* Ti2SrCaO6 (space group P4/mmm): SevenNet-0 (machine-learned potential) formation energy per atom -3.15 eV/atom
* AlAgS2 (space group R3m): DFT-PBEsol relative energy vs. the I-42d polymorph 45.78 meV/atom
* Pb2SnTiO6 (space group P4mm): DFT-r2SCAN formation energy per atom -2.12 eV/atom
* TiSi2O6 (space group C2), uniaxially strained by +2% along [010]: GW (G0W0 from PBE) calculated bandgap energy 7.23 eV
* PdAgCo2 (space group P2/m), AFM, alternating (001) planes: DFT-PBEsol net magnetization 0.01 Bohr magnetons per atom
* TaNb3As2Bi2 (space group Pmm2), uniaxially strained by +4.5% along [001]: DFT (LDA) energy relative to the unstrained structure 14.22 meV/atom, uniaxial tensile stress (negative in compression) 5.093 GPa
* diamond-cubic Ge: DFT (LDA) B_0 68 GPa; vs expt.: bulk modulus = 75 GPa (4-coordinated)
* ZrCaO2I2 (space group P4mm), under 1 GPa: DFT (LDA) effective mass of electrons 0.68 m_0
* GaCuSSe (space group Cc), +0.75% (001) biaxial strain: PET-OMat-S (machine-learned potential) frequency of the lowest Γ-point optical mode (negative values denote imaginary frequencies) 66.96 cm^-1
* rock-salt VN (space group Fm-3m): PET-MAD-S 1.6 (machine-learned potential) B_0 283 GPa; vs expt.: VN (Fm-3m): bulk modulus = 267.7 GPa (film, from elastic constants measured by line-focus acoustic microscopy)
* Al5InSb6 (space group C222): DFT-PBE calculated bandgap energy 1.11 eV
* Pb2BiTaO6 (space group R-3): LAK formation energy per atom -2.02 eV/atom
* AlGaNAs (space group I-4m2): DFT-PBE DOS near E_F (about ±0.4 eV) 0.132 states/eV per atom, energy difference ΔE with respect to the Pmm2 ordered configuration 5.523 meV/atom
* Ga3Al5Te4Se4, isolated sheet: PBE+D3 (remark: doubtful) ionization energy 5.08 eV
* hexagonal NiTe, +0.5% (0001) biaxial strain: PW91 DOS near E_F (about ±0.2 eV) 0.601 states/eV per atom, average band velocity magnitude at E_F 4.913 10⁵ m/s, energy relative to the unstrained structure 0.709 meV/atom, avg. in-plane stress (+ = tension) 0.893 GPa
* GeSi3 (space group P3m1), +2% biaxial strain in the (10-10) plane: Tersoff (force field) (remark: without LO-TO splitting) highest optical phonon frequency at Γ 505 cm^-1; vs expt.: Si0.75Ge0.25 (diamond-type random alloy, Fd-3m): highest zone-centre phonon = 502 cm⁻¹ (film, 300 K, Raman scattering)
* YSc2InN4 (space group R-3m), +2% biaxial strain in the (10-10) plane: DFT-PBEsol strain perpendicular to the (10-10) plane -1.102 %
* CdZnSeTe (space group Pm): DFT-PBE energy difference ΔE with respect to the Pmm2 ordered configuration 4.488 meV/atom
* C16 NiZr2 (space group I4/mcm), +3% (001) biaxial strain: PET-OMAD-S (machine-learned potential) mean atomic volume 18.2 Å³/atom; vs expt.: unstrained NiZr2 (I4/mcm): volume = 18.47 Å³/atom (diffraction)
* sphalerite-type CdTe: DFT-r2SCAN B_0 41 GPa; vs expt.: bulk modulus = 42.4 GPa (cubic, 298 K)
* CsSrBr3 (space group Pnma): r²SCAN+D3(BJ) effective mass of electrons 0.36 m_0
* GaInAsI (space group P-6m2): DFT (LDA) (remark: doubtful: it relaxed to a cell whose proportions differ from the given one's by over 8%) formation energy per atom -0.23 eV/atom
* Ga5As4Sb (space group Cm): PET-OMat-S (machine-learned potential) B_0 55 GPa
* alpha-SnWO4, +2% (100) biaxial strain: HSE06@PBE calculated bandgap energy 1.99 eV; vs expt.: unstrained SnWO4 (α (orthorhombic), Pnna): band gap = 1.7 eV (indirect, approximate)
* ScBiO3 (space group P3m1): DFT-r2SCAN formation energy per atom -2.39 eV/atom
* AlIn3Sc3N7 (space group Cm), +3% (001) biaxial strain: DFT-r2SCAN lattice constant a 14.36 angstrom, b lattice parameter 3.293 angstrom, c-axis length 7.763 angstrom, mass per unit volume 5.928 g cm⁻³, mean nearest-neighbour (NN) spacing 2.227 angstrom, minimum first-shell coordination distance d_min of Al 2.092 angstrom
* Ru2Sn3 (space group P-4c2): DFT-r2SCAN DOS near E_F (about ±0.4 eV) 0.093 states/eV per atom
* MgCdS2 (space group P3m1): HSE06@PBE calculated E_g^dir 2.846 eV
* SnAgNi2 (space group Fm-3m), uniaxially strained by -1.5% along [111]: WC DOS near E_F (about ±0.2 eV) 0.544 states/eV per atom, average band velocity magnitude at E_F 6.371 10⁵ m/s
* AlGa5N6 (space group P31m): DFT (LDA) formation energy per atom -0.97 eV/atom
* Ti2ZrHf2N5 (space group Imm2): MACE-MPA-0 (machine-learned potential) mean atomic volume 11.1 Å³/atom
* MnCr2Sb3 (space group P-3m1), +1% equibiaxial strain in (0001), other strain components zero: DFT-r2SCAN DOS near E_F (about ±0.4 eV) 0.439 states/eV per atom, spin polarisation of the electronic states near the Fermi level 27.84 %, maximum site-projected spin moment 3.542 Bohr magnetons